First-principles data

When Ga6P5As [R3] is calculated with GFN1-xTB (tight binding), the incompressibility is 67 GPa.
Measurements on GaP (F-43m) find a band gap of 2.25 eV (p-type). We ran GW (G0W0 from PBE) on zinc-blende gallium phosphide and found that its calculated bandgap energy is 2.12 eV.
When InAlSb$_{2}$ [No. 160] is calculated with PBEsol (remark: without LO-TO splitting), the highest-frequency Γ mode without LO–TO splitting is 307 cm⁻¹.
We ran GFN1-xTB (tight binding) on InGa$_{4}$As$_{5}$ [No. 160] and found that its second-order elastic constant C$_{44}$ is 22.09 GPa.
When Si$_{3}$As$_{4}$ [No. 220] is calculated with revPBE, the DOS within ~0.4 eV of E$_{F}$ is 0.279 states/eV per atom.
We ran LDA on GaVGe2 [R3m] (at 3 GPa) and found that its calculated bandgap energy is 0.00 eV.
When ruthenium diphosphide [No. 58] (in the FeP$_{2}$ lattice) is calculated with r2SCAN, the conduction-band effective mass is 0.51 m₀.
When Mn$_{3}$RhN [No. 221] (3 GPa) is calculated with LDA (remark: without LO-TO splitting), the highest-frequency Γ mode without LO–TO splitting is 633 cm⁻¹.
We ran PET-MAD-S 1.6+D3(BJ) (machine-learned potential) on GaAuS$_{3}$ [No. 15] and found that its mean atomic volume is 19.8 Å3/atom.
When a 2D form of ZrSSe (biaxially strained in plane by +1%) is calculated with r2SCAN, the conduction-band effective mass is 0.47 m₀.
We ran PBE on Ru$_{2}$SnSeS$_{2}$ [No. 7] (ε$_{biax}$ = +2% in the (010) plane) and found that its E$_{strain}$ is 9.652 meV per atom and its direction-averaged in-plane stress σ$_{ip}$ (positive for tension) is 4.196 GPa.
We ran BLYP on CrMn$_{3}$O$_{6}$ [No. 146] and found that its mean atomic volume is 10.3 Å3/atom.
In the lab, ZrC (Fm-3m) shows a volume of 12.98 Å³/atom (298 K, diffraction). We ran PBEsol on zirconium carbide [No. 194] (NiAs-type starting geometry) and found that its mean atomic volume is 13.4 Å3/atom.
When W$_{2}$SnReS$_{8}$ [No. 156] is calculated with r2SCAN+D3(BJ), the DOS within ~0.4 eV of E$_{F}$ is 0.234 states/eV per atom.
When Cu$_{2}$InAlO$_{4}$ [No. 164] (in the Cu$_{2}$GaAlO$_{4}$ lattice) is calculated with PBE, the lowest optical phonon frequency at Γ (imaginary shown as negative) is 25.39 cm⁻¹ and the average high-frequency dielectric constant is 5.666.
When Sr$_{4}$SbNbO$_{8}$ [No. 12] is calculated with SevenNet-l3i5 (machine-learned potential), the mean atomic volume is 16.2 Å3/atom.